Simulation summary

CsRbHg3Sn2S8 [P1, no. 1] / r²SCAN+D3(BJ)-ATM / energy relative to the composition-weighted average of Cs2Hg3Sn2S8 and Rb2Hg3Sn2S8 in their P-1 forms: 0.734 meV/atom
LaAg2Al2 [I4/mmm, no. 139], (100)-oriented surface, d_slab = 6.7 Å / r²SCAN+D4 / surface formation energy: 1.35 J m-2
CrMn2C [Cmcm, no. 63], (110)-oriented surface, d_slab = 10.1 Å / r2SCAN (remark: doubtful) / density of states within about 0.2 eV of the Fermi energy: 0.657 states/eV per atom / spin polarization ratio near the Fermi energy: 12.10 % / max. atomic spin moment m_s: 3.819 Bohr magnetons
MgCu2SiSTe3 [Cm, no. 8] / PBE0 / volume: 25.4 A^3/atom
BiSb2As5Te6 [Pm, no. 6] / PBEsol / volume: 27.5 A^3/atom
CuGa4Al [I4/mcm, no. 140], In substituting for Ga, 12.5% In-doped / r2SCAN / cell length a: 6.341 Å / mean distance between the dopant and its 9 nearest neighbours: 2.877 Å
Ga2Al2AsSb3 [Cm] / r2SCAN / volume: 27.5 A^3/atom
B4Si4Ge4As3P [P2, no. 3] / r2SCAN / average distance from As to its 4 nearest neighbors: 2.415 Å / average distance from P to its 4 nearest neighbors: 2.363 Å
Hf2TlC [P6_3/mmc, no. 194], In substituting for Tl, substitution level 1/8 / r²SCAN+SOC / density of states within about 0.4 eV of the Fermi energy: 0.253 states/eV per atom
Zr2PdAl, (110)-oriented slab, thickness: approx. 11 Å / HISS / E_vac − E_F: 3.90 eV
NaYSSe [R3m, no. 160], (11-20)-oriented surface, d_slab = 4.0 Å / HSE06 / ⟨d_NN⟩: 2.639 Å / z_max − z_min of the slab's atomic positions: 2.481 Å / minimum distance between any two atoms: 2.553 Å
TiZr2TaSe8 [C2/m, no. 12], Te substituting for Se (site 1 of 4), substitution level 1/16 / SevenNet-0 (machine-learned potential) (remark: doubtful: it includes the strain energy of another functional's geometry) / ΔE_sub: 0.43 eV
Sc2MoGa5 [I4mm, no. 107] / HSE06 / density of states within about 0.4 eV of the Fermi energy: 0.333 states/eV per atom
monazite-type lanthanum vanadate, Gd substituting for vanadium, substitution level 1/4 / HSE06 (remark: doubtful) / calculated largest eigenvalue gap in the neighborhood of the Fermi level: 2.045 eV; vs expt.: undoped LaVO4 (monoclinic monazite, P21/c): band gap 3.5 eV (powder)
Sr2GaGeN [P21/m] / PBEsol / bulk modulus: 53 GPa
NaLaNiWO6 [P2_1/m, no. 11] / r2SCAN / max. atomic spin moment m_s: 1.684 Bohr magnetons
Rb2NaAs [P63/mmc], Ge substituting for As, 1 in 8 / r²SCAN+D3(BJ) / ΔE_sub: 2.18 eV
Ti4TaC4 [I4/m, no. 87], neutral vacant Ta site, 36-site supercell, all Δμ = 0 relative to the elemental phases / MACE-MPA-0 (machine-learned potential) / defect formation enthalpy ΔH_f: 4.27 eV
Mg2Zn3S4Se [I-4m2, no. 119], (100)-oriented surface, d_slab = 7.8 Å / HSE12 / calculated smallest direct gap: 3.826 eV
YPd8Ga4 [C2/m, no. 12], In substituting for Ga, substitution level 1/8 / HISS / density of states within about 0.4 eV of the Fermi energy: 0.313 states/eV per atom
HfSnSe4 [P-3m1, no. 164], vanadium substituting for Sn, substitution level 1/6 / r²SCAN+D3(BJ) / cell length a: 3.770 Å / cell length c: 24.66 Å / mean distance between the dopant and its 6 nearest neighbours: 2.530 Å / relative change in mean atomic volume: -1.636 %
NaAgCd2In2S6 [Pm, no. 6] / PBEsol / ΔE_f: -0.61 eV per atom
AuAlS2 [C2/m, no. 12] / PBEsol / bulk modulus: 86 GPa
Ta4Rh [I4/m], (110) surface, 10.1 Å film / HSE06 / calculated energy band gap: 0.00 eV